Calculated properties

Se7 Te1 W4 (P3m1), +1.5% biaxial strain parallel to (0001) by PBE0@PBE -> calculated band gap 1.71 eV
ilmenite TiFeO3 (R-3), +2% uniaxial strain along [0001] by DFT (r2SCAN) -> calculated band gap 0.00 eV
HfTa2Mo3C6 (Pm) by DFT-PBEsol -> volume 10.8 Å³ per atom
S2 Sn1 (Ibam) by optB88-vdW -> calculated smallest direct gap 1.748 eV; vs observed: S2 Sn1 (CdI2 type, P-3m1): smallest direct gap = 2.88 eV (single crystal, forbidden direct transitions, optical absorption)
Fe1 O6 Pb2 Ta1 (P4/mmm) by DFT-PBEsol (remark: not the ground state) -> formation energy -1.81 eV per atom
As1 In2 Sb1 (P-4m2) by PET-MAD-S 1.6 (machine-learned potential) -> volume 31.6 Å³ per atom
C5 Mo6 (C2/m) by LAK -> volume 11.7 Å³ per atom
Ge1 S3 Sn4 Te2 (R3m) by DFT (r2SCAN) -> formation energy -0.26 eV per atom
Fe5 Ni2 Pt3 (P4/mmm), -4.5% biaxial strain parallel to (100) by revPBE -> magnetic moment 1.62 μB per atom
Ag1 Cu1 S1 (Cmcm) by HSEsol -> calculated band gap 1.06 eV; vs observed: Ag1 Cu1 S1 (room-temperature orthorhombic (beta), Cmc21): band gap = 0.9 eV (optical diffuse reflectance)
T′-Pr2CuO4, external pressure of 5 GPa by DFT-PBE -> density of states within about 0.2 eV of the Fermi level 1.678 states/eV per atom, spin polarisation near the Fermi level 95.51 %, largest spin moment on one atom 1.697 μB; vs observed: Pr2CuO4 (I4/mmm) at ambient pressure: ordered moment = 0.4 μB (for Cu, neutron scattering)
Cs3V2CrF12 (Amm2) by DFT-PBEsol -> calculated band gap 0.00 eV
Ge2 Se3 Sn2 Te1 (P4/mmm) by DFT-PBEsol -> formation energy -0.25 eV per atom
N4 Nb1 Ta1 Zr2 (Pmm2), -1% biaxial strain parallel to (001) by DFT (r2SCAN) -> volume 11.1 Å³ per atom
Mn1 Nb1 S4 (Amm2) by DFT-PBE -> magnetic moment 0.00 μB per atom
bcc Fe by DFT-PBEsol -> density 8.552 g/cm³, mean distance to the nearest neighbour 2.415 Å, lattice constant a 2.789 Å, mean distance from the Fe site to its 8 nearest neighbours 2.415 Å; vs observed: density = 7.86 g/cm³ (pure), a = 2.87 Å (approximate)
Br3 Cs1 Cu2 (Cmcm) by revTPSS -> hole mass (harmonic mean over directions) 2.176 m_e
Sn2S2SeTe (P3m1), P3m1 order with 20% unlike pairs by PBE+D3(BJ) -> density of states within about 0.4 eV of the Fermi level 0.266 states/eV per atom, energy relative to the P3m1 order with 40% unlike pairs -2.189 meV/atom
Ag1 Au1 Pt2 (P2/m), +1.5% biaxial strain parallel to (001) by DFT-PBEsol -> density of states within about 0.2 eV of the Fermi level 0.541 states/eV per atom, energy relative to the unstrained cell 7.380 meV/atom, mean in-plane stress, positive in tension 4.798 GPa
Ba2 La1 Nb1 O6 (C2/m), -1.6% biaxial strain parallel to (010) by AM05 -> electron effective mass 0.75 electron masses
As1 Cu2 Mn2 P1 (P4mm) by WC -> calculated band gap 0.00 eV
Al1 Bi2 Cl2 Pd3 (I-4m2), external pressure of 1 GPa by rev-vdW-DF2 -> calculated band gap 0.00 eV
In2Al2As2SbP (P1) by DFT-PBE -> lattice constant a 4.246 Å, lattice constant b 6.018 Å, lattice constant c 8.508 Å, density 4.478 g/cm³, mean distance to the nearest neighbour 2.524 Å
Al1 Ni3 (Fm-3m), external pressure of 6 GPa by DFT-PBEsol -> lowest optical phonon at the zone centre (negative if imaginary) 205.6 cm⁻¹
ZnSiN2 (R3m), -1.5% uniaxial strain along [11-20] by PET-OMAD-S (machine-learned potential) -> energy relative to the unstrained cell 1.915 meV/atom, uniaxial stress, positive in tension -3.864 GPa
hexagonal WC (P-6m2), +2.4% shear strain between [1-100] and [11-20] by rev-vdW-DF2 -> density of states within about 0.2 eV of the Fermi level 0.139 states/eV per atom, energy relative to the unstrained cell 4.411 meV/atom, shear stress 5.770 GPa
Hg2 Pb2 Se1 Te3 (Cm) by DFT (LDA) -> calculated smallest direct gap 0.477 eV
C2 Ge5 Pb1 (P3m1) by optB86b-vdW -> calculated band gap 0.00 eV
LiFeVO4 (Cmcm) by PBE+U -> volume 11.5 Å³ per atom
Cu1 Ge2 O5 Zr1 (P3m1) by r2SCAN+rVV10 -> density of states within about 0.2 eV of the Fermi level 0.189 states/eV per atom
Ag5 Cu1 Sn2 (Pmm2), ε_[100] = -4.5%, uniaxial by MACE-MPA-0 (machine-learned potential) -> volume 18.5 Å³ per atom
Ge2 Ni1 Pd1 (P21/m), ε_[010] = -1.5%, uniaxial by DFT-PBEsol -> density of states within about 0.2 eV of the Fermi level 0.353 states/eV per atom, uniaxial stress, positive in tension -1.208 GPa